When InGa3As4 [Amm2] is calculated with GFN1-xTB (tight binding), the volume is 24 Å³ per atom. When intermetallic FeCo₃PtNi₃ [P4mm, no. 99] (+2% uniaxial strain along [001]) is calculated with EAM (force field), the volume is 11 Å³ per atom. We ran r2SCAN meta-GGA on Hg₃S₂Se [Cm, no. 8] (remark: doubtful) and found that its formation energy is -0.2 eV per atom. We ran DFT (PBEsol) on GeZrO4 [Pc] and found that its bulk modulus is 206 GPa. In the lab, GeZrO4 (I41/a) shows a bulk modulus of 238 GPa (high-pressure angle-dispersive powder X-ray diffraction). We ran PBE+U on cesium bismuth vanadium oxide (Cs₂BiVO₄) [C2, no. 5] and found that its electron effective mass is 1.73 electron masses. When Cs₂Ge₂Cl₃Br₃ [P4̄m2, no. 115] (at 0.5 GPa) is calculated with DFT (PBE), the theoretical band gap is 0.8 eV. When titanium niobium vanadium oxide (Ti₂NbVO₈) [Immm, no. 71] is calculated with DFT (PBEsol), the lattice constant a is 5.896 Å, the lattice constant b is 6.527 Å, the lattice constant c is 6.588 Å, the density is 4.814 g/cm³, the mean distance to the nearest neighbour is 1.957 Å and the shortest distance from Ti to its first shell of neighbours is 1.936 Å. We ran DFT (PBE) on CsPbF2I [Pmmm] and found that its volume is 32 Å³ per atom. When GaAl₅N₄As₂ [P3m1, no. 156] (+3% biaxial strain in the (0001) plane, other dimensions held) is calculated with DFT (PBE), the mean distance to the nearest neighbour is 2.031 Å, the shortest distance from As to its first shell of neighbours is 2.354 Å and the longest distance from As to its first shell of neighbours is 2.535 Å. When cubic rubidium germanium iodide is calculated with r2SCAN meta-GGA, the volume is 41 Å³ per atom. As measured, RbGeI3 (Pm-3m) has a volume of 43.07 Å³/atom (diffraction). When MnO (manganese(II) oxide) [R3̄m, no. 166] (+2% uniaxial strain along [11-20]) is calculated with DFT (PBEsol), the lattice constant c is 7.237 Å, the density is 5.633 g/cm³, the mean distance to the nearest neighbour is 2.161 Å, the shortest distance from Mn to its first shell of neighbours is 2.161 Å, the longest distance from Mn to its first shell of neighbours is 2.203 Å and the mean transverse strain is -0.728 %. In the lab, unstrained MnO (Fm-3m) shows a density of 5.4 g/cm³ (298 K). In the lab, unstrained MnO (rhombohedrally distorted rock salt, R-3m) shows a = 3.149, c = 7.591 Å (powder, neutron total scattering). When intermetallic Cr₃Re [P4/mmm, no. 123] is calculated with PET-OMat-S (machine-learned potential), the elastic constant C44 is 116.0 GPa, the Poisson's ratio (Hill average) is 0.289, the longitudinal speed of sound in a polycrystal is 6.074 km/s, the transverse speed of sound in a polycrystal is 3.306 km/s and the elastic Debye temperature is 472.3 K. When intermetallic Fe₄Co₃Ni [Pmm2, no. 25] (+2% biaxial strain in the (010) plane) is calculated with DFT (PBEsol), the magnetic moment is 1.9 μB per atom. We ran DFT-LDA on SnBr₂ (tin(II) bromide) [P3̄m1, no. 164] and found that its volume is 31 Å³ per atom. When Mg3Hg5O8 [Pm] is calculated with DFT (PBE), the formation energy is -1.1 eV per atom. When intermetallic RhPt [R3̄m, no. 166] is calculated with RPBE, the density of states within about 0.2 eV of the Fermi level is 1.867 states/eV per atom and the mean Fermi velocity is 3.924 10⁵ m/s.